| compound | symmetry | system | observed | functional | remark | result |
|---|---|---|---|---|---|---|
| ScBN₂ | P6̄m2, #187 | with the lattice vectors of AlBN₂ | - | rev-vdW-DF2 | - | DOS within ~0.2 eV of EF 0.444 states/eV per atom; Fermi velocity averaged over the Fermi surface 2.574 10⁵ m/s |
| BaSnZr₂O₆ | P4/mmm, #123 | at 4 gigapascals | - | MACE-MPA-0 (machine-learned potential) | - | average volume per atom 14.7 Å³ per atom |
| InGaAsSb | R3m, #160 | - | - | PBE | doubtful: it includes the strain energy of another functional's geometry | E_form -0.21 eV per atom |
| SnWO₅ | Pmm2, #25 | - | - | CHGNet 0.3.0 (machine-learned potential) | - | lowest Γ-point phonon frequency excluding acoustic modes (imaginary reported as negative) -143.5 1/cm |
| WVS₄ | P6̄m2, #187 | uniaxially strained by +1% along [11̄00] | - | PBE+D3(BJ) | - | cell parameter a 3.168 Å; unit-cell parameter c 11.84 Å; calculated density 5.895 g/cm3; mean nearest-neighbour (NN) spacing 2.374 Å; shortest S–neighbor distance in the first coordination shell 2.343 Å; longest S bond length in the first coordination shell 2.412 Å |
| NbRuRhCo | Pmmm, #47 | - | - | r²SCAN | - | DOS within ~0.2 eV of EF 0.809 states/eV per atom; Fermi velocity averaged over the Fermi surface 4.250 10⁵ m/s |
| CoNiGeSi | Pm | +2% uniaxial strain along [001] | - | PBE | - | DOS within ~0.2 eV of EF 0.366 states/eV per atom; E_strain 2.510 meV/atom; uniaxial stress (tension positive) 3.002 GPa |
| Cd₂ZnS₂Se | P3m1, #156 | - | - | Stillinger-Weber (force field) | without LO-TO splitting | maximum zone-center phonon frequency (no LO-TO splitting) 439 1/cm |
| rock-salt AgF | - | - | volume = 14.89 Å³/atom (diffraction) | SCAN | - | average volume per atom 14.9 Å³ per atom |
| SiGe | P2₁/m, #11 | under biaxial strain of +1.2% in the (001) plane | - | PBEsol | - | average volume per atom 21.9 Å³ per atom |
| TiO2-II | Pbcn | - | TiO2 (P42/mnm): volume = 10.41 Å³/atom (diffraction) | Buckingham (force field) | - | average volume per atom 10.0 Å³ per atom |
| Ba2CrVO6 | Fm-3m | - | - | PBE+U | - | E_form -2.79 eV per atom |
| Al₃B₅N₈ | P3m1, #156 | - | - | LDA | - | E_form -0.75 eV per atom |
| Be₃MnAu₃Li | R3, #146 | - | - | PBEsol | - | calculated density 10.98 g/cm3; mean nearest-neighbour (NN) spacing 2.427 Å; cell parameter a 6.836 Å; unit-cell parameter c 7.618 Å; average nearest-neighbor distance at the 10-coordinate Li site 2.636 Å |
| Hf2ZrTaSe8 | - | sheet | - | PBEsol | - | DOS within ~0.2 eV of EF 0.310 states/eV per atom |
| FePd | R3̄m, #166 | - | - | EAM (force field) | - | B0 172 GPa |
| Sc₂MnS₄Cl₂ | I4/mmm, #139 | strained +2.25% in shear between [110] and [001] | - | PBE | - | DOS within ~0.2 eV of EF 0.552 states/eV per atom; largest atomic spin magnetic moment 3.300 μ_B; E_strain -1.975 meV/atom; shear stress component 0.000 GPa |
| SrCaPbTiO₆ | I4̄, #82 | under biaxial strain of -0.75% in the (001) plane | - | MACE-MPA-0 (machine-learned potential) | - | E_strain 1.074 meV/atom; half-trace of the in-plane stress tensor (compression negative) -1.739 GPa |
| TiSSe | - | two-dimensional (2D) nanosheet | - | PBE | - | mean nearest-neighbour (NN) spacing 2.488 Å; distance between the outermost atomic planes 3.119 Å; cell parameter a 3.418 Å; average nearest-neighbor distance at the 6-coordinate Ti site 2.518 Å |
| CdZnS₂ | P3m1, #156 | under biaxial strain of +1.5% in the (0001) plane | - | HSE06@PBE | - | computed band gap 2.22 eV |
| GeSi₂ | Imm2, #44 | - | - | AM05 | - | lowest Γ-point phonon frequency excluding acoustic modes (imaginary reported as negative) 99.30 1/cm |
| Ge₃Si | P3m1, #156 | uniaxially strained by -1.5% along [0001] | - | PBE | - | lowest Γ-point phonon frequency excluding acoustic modes (imaginary reported as negative) 57.31 1/cm |
| HfTi₄Se₁₀ | P3̄m1, #164 | under biaxial strain of -1.2% in the (0001) plane | - | PBE | - | DOS within ~0.4 eV of EF 0.302 states/eV per atom |
| CoNiSe2 | P-3m1 | +2% biaxial strain in the (0001) plane | - | r²SCAN | - | DOS within ~0.2 eV of EF 0.790 states/eV per atom; Fermi velocity averaged over the Fermi surface 3.420 10⁵ m/s |
| SrCuOS | Pmmm, #47 | - | - | r²SCAN | doubtful | DOS within ~0.2 eV of EF 0.270 states/eV per atom |
| Mg6Zn2Te7Se | Imm2 | -1.5% biaxial strain in the (001) plane | - | PBEsol | - | me* 0.27 m0 |
| Ni₂Pt₂GeSi₃ | Pm, #6 | - | - | rSCAN | doubtful: it includes the strain energy of another functional's geometry | E_form -0.50 eV per atom |
| RbAgIn₂Br₈ | P1̄, #2 | at 2 gigapascals | - | GLLB-SC | - | direction-averaged hole mass mh (harmonic mean) 1.911 m0 |
| RhO₂ | P4₂/mnm, #136 | - | - | PBE | - | average volume per atom 10.7 Å³ per atom |
| TbY2O4Cl | P4/mmm | - | - | PBE | - | E_form -3.22 eV per atom |
| CuGaCd | Pmmm, #47 | - | - | PET-OMAD-S (machine-learned potential) | - | lowest Γ-point phonon frequency excluding acoustic modes (imaginary reported as negative) 52.04 1/cm |
| WC-type NbN | - | - | - | PBE | without LO-TO splitting | maximum zone-center phonon frequency (no LO-TO splitting) 521 1/cm |